Calculated properties

At the DD-RSH-CAM level, MgTe (space group F-43m) (+1.6% biaxial strain in the (001) plane) shows a computed lowest direct band-gap energy E_dir of 3.495 eV. In the lab, unstrained MgTe (F-43m) shows a band gap of 3.6 eV. According to DFT-PBEsol, NiZnTe (space group F-43m, no. 216) has a lowest zone-centre optic mode frequency (negative when imaginary) of 139.5 cm⁻¹. At the BEEF-vdW level, Ta3VO10 (space group P1, no. 1) shows a harmonic average of the effective mass of holes over crystal directions of 3.894 m_e and an energy relative to the composition-weighted average of Ta2O5 and V2O5 in their C2/c forms of 16.40 meV/atom. According to DFT (r2SCAN), Hf2VIrO8 (space group Cmm2) has a volumetric mass density of 8.886 g/cc, an average nearest-neighbor distance of 1.943 Å, a cell length a of 6.639 Å, a unit-cell edge length b of 6.687 Å, a lattice parameter c of 6.131 Å and an average nearest-neighbor distance at the 6-coordinate V site of 1.905 Å. At the hybrid DFT (HSE06) level, TaMoAsP (space group Imm2) shows a DOS within ~0.2 eV of EF of 0.282 states/eV per atom and a ⟨vF⟩ of 6.027 10⁵ m/s. At the LAK level, CsLiTeBr5Cl (space group P1) (remark: doubtful) shows a harmonic average of the effective mass of holes over crystal directions of 7.185 m_e. At the DFT (r2SCAN) level, GaAl2N2P (space group Cm, no. 8) (biaxially strained by +1.2% in the (100) plane) shows a lowest zone-centre optic mode frequency (negative when imaginary) of 166.4 cm⁻¹, a directionally averaged lattice thermal conductivity κL at 300 K of 46.40 W m-1 K-1 and a lattice thermal conductivity (κxx + κyy + κzz)/3 at 300 K with one isotope per element of 47.83 W m-1 K-1. According to PET-OMat-S (machine-learned potential), Cd3Zn2Se2Te3 (space group R3m, no. 160) (biaxially strained by -1.5% in the (0001) plane) has a mean atomic volume of 30.4 Å^3/atom. According to DFT (r2SCAN), Ca5B3O9F (space group Cm, no. 8) has a computed bandgap of 4.90 eV. At the MS-PBEl level, BaBiAsB2O7 (space group R3) shows an electron effective mass m* of 0.74 m_e. At the HISS level, Cd4Hg2S3Te2Se (space group Cm, no. 8) shows an electron effective mass m* of 0.12 m_e. At the PBEsol+SOC level, Cu2SnGeO6 (space group Pmm2) (remark: not the ground state) shows a magnetization M of 0.16 μB/atom.